Computed values

## Fe12ThO20 [F23]
r²SCAN+U results
volume: 14.7 Å³ per atom

## Cr4Si3 [P-31m]
DFT-r2SCAN results
largest atomic moment: 2.13 μB
magnetisation: 0.00 T
size of the spin polarisation at Fermi level: 0.00 %
lead of parallel spins over the best other order: -4 meV per magnetic atom

## GdBrCl [P6₃mc]
r²SCAN+rVV10 results
remark: the magnetic order is undecided
largest atomic moment: 7.30 μB
magnetisation: 1.12 T
lead of parallel spins over the best other order: 0.0 meV per magnetic atom

## FeMn₅Ge₃ [P6₃/mcm]
DFT-r2SCAN results
density: 7.32 g/cm³
energy above competing phases: 69 meV/atom
cohesive energy: 3.71 eV/atom
states at Fermi level: 0.59 per eV per atom

## PbMn₄As₂ [R3̄m]
DFT-r2SCAN results
density: 6.95 g/cm³
energy above competing phases: 96 meV/atom
cohesive energy: 3.28 eV/atom
states at Fermi level: 0.43 per eV per atom

## GaGe₃N₅ [P1]
DFT-r2SCAN results
volume: 12.2 Å³ per atom

## PdZrO3 [P-1]
DFT-r2SCAN results
energy of formation: -2.41 eV per atom

## Sn₃InLiK₂Cs₂ [P1]
DFT-HSE06 results
calculated band gap: 0.79 eV

## WTaAuTe₅ [Pm]
r²SCAN+rVV10 results
net moment: 0.00 μB per atom

## W4CrFePtCu [P-1]
DFT-r2SCAN results
density: 15.64 g/cm³
energy above competing phases: 88 meV/atom

## RbLiS [P4/nmm]
DFT-r2SCAN results
volume: 23.6 Å³ per atom
experiment: volume 23.67 Å³/atom (diffraction)

## CrGa₃Te₆ [P2₁/m]
r²SCAN+rVV10 results
volume: 30.3 Å³ per atom

## Au₂Zn₂O₃ [P2₁/c]
DFT-r2SCAN results
volume: 13.4 Å³ per atom

## Ti₂O₇S [P2/c]
r²SCAN+rVV10 results
volume: 10.9 Å³ per atom

## Pr5GdO8 [P3m1]
DFT-r2SCAN results
volume: 17.5 Å³ per atom

## molybdenum hexafluoride [Pnma]
r²SCAN+U+rVV10 results
net moment: 0.00 μB per atom